- zinc-blende AlN: GW (G0W0@LDA) calculated smallest valence-to-conduction band gap at the same k-point 5.794 eV; vs expt.: AlN (F-43m): smallest direct gap = 5.93 eV (film, spectroscopic ellipsometry)